DFT results

When KV₃O₈ (potassium trivanadate) (P2₁/m) is calculated with r²SCAN, the cell volume per atom is 13 Å3/atom.

When Nb2CoPt9 (P4/mmm) is calculated with r²SCAN, the cell volume per atom is 15 Å3/atom.

We ran r²SCAN on vanadium iron silicide (V₂Fe₃Si) (P6₃/mmc) and found that its cell volume per atom is 12 Å3/atom.

When lanthanum yttrium plutonium oxide (LaY₂PuO₈) (Cmmm) is calculated with r²SCAN, the cell volume per atom is 15 Å3/atom.

We ran r²SCAN on K3NaRe2O9 (P63/mmc) and found that its cell volume per atom is 15 Å3/atom.

When lishizhenite (ZnFe₂(SO₄)₄·14H₂O) is calculated with r2SCAN+U+rVV10, the cell volume per atom is 9 Å3/atom.

We ran r2SCAN+rVV10 on cesium gold chloride (Cs₈AuCl₃) (C2/m) and found that its cell volume per atom is 63 Å3/atom.

We ran r²SCAN on BiYbO₂I (P2₁/m) and found that its cell volume per atom is 23 Å3/atom.

We ran r2SCAN+U+rVV10 on FeRb₄SbCl₁₂ (P4/mmm) and found that its cell volume per atom is 27 Å3/atom.

When intermetallic CrMn₂ (P6₃/mmc) is calculated with r²SCAN, the cell volume per atom is 14 Å3/atom.

When intermetallic ScMg₂Pd₃ (Cmmm) is calculated with r²SCAN, the cell volume per atom is 16 Å3/atom.

We ran r2SCAN+rVV10 on MgCaBaSbP (Cmc2₁) and found that its cell volume per atom is 30 Å3/atom.

Experimentally, C4H16N2O10 (P-1) has a volume of 8.25 Å³/atom (150 K, diffraction). When C₄H₁₆N₂O₁₀ (P1̄) is calculated with r2SCAN+rVV10, the cell volume per atom is 8 Å3/atom.

When PdNa₂S₈O₂₆ (P2₁/c) is calculated with r²SCAN, the cell volume per atom is 14 Å3/atom.

When intermetallic Y₂Zn₂Sn (Cmmm) is calculated with r²SCAN, the cell volume per atom is 22 Å3/atom.

We ran r²SCAN on NiYSiC (P4/nmm) and found that its cell volume per atom is 14 Å3/atom.

We ran r²SCAN on VMnGaC (P-3m1) and found that its cell volume per atom is 12 Å3/atom.

When thallium strontium iron chloride (TlSrFeCl₅) (C2/c) is calculated with r2SCAN+U+rVV10, the cell volume per atom is 31 Å3/atom.

We ran r²SCAN on Mg14ZrAl (Amm2) and found that its cell volume per atom is 22 Å3/atom.

We ran r2SCAN+rVV10 on TlNa₂AsCl₆ (R3) and found that its cell volume per atom is 26 Å3/atom.

We ran r²SCAN on GdNi4Si (Cmmm) and found that its cell volume per atom is 13 Å3/atom.

We ran r²SCAN on tantalum vanadium carbide (Ta₂VC₃) (C2/m) and found that its cell volume per atom is 11 Å3/atom.

We ran r²SCAN on ZrAgGa2 (P4/mmm) and found that its cell volume per atom is 18 Å3/atom.

When MnTeI (Pmmn) is calculated with r2SCAN+rVV10, the cell volume per atom is 30 Å3/atom.

We ran r2SCAN+rVV10 on C7H7IO (Pca21) and found that its cell volume per atom is 11 Å3/atom.

We ran r²SCAN on intermetallic Mg₆Zn₅Ga (Cmmm) and found that its cell volume per atom is 18 Å3/atom.

We ran r²SCAN on calcium rhodium vanadium oxide (Ca₂RhVO₆) (P2₁/c) and found that its cell volume per atom is 11 Å3/atom.

We ran r2SCAN+U+rVV10 on rubidium cadmium iron chloride (RbCdFe₂Cl₈) (C2/m) and found that its cell volume per atom is 28 Å3/atom.

We ran r2SCAN+rVV10 on C₂₀H₁₃ClO₂S (P1̄) and found that its cell volume per atom is 10 Å3/atom.

We ran r2SCAN+rVV10 on ruthenium tin antimonide (RuSnSb₆) (C2/m) and found that its cell volume per atom is 29 Å3/atom.

We ran r2SCAN+U on yttrium magnesium nickel oxide (Y₂MgNiO₆) (R3̄) and found that its cell volume per atom is 11 Å3/atom.

We ran r2SCAN+rVV10 on La₄BCl₄ (C2/m) and found that its cell volume per atom is 27 Å3/atom.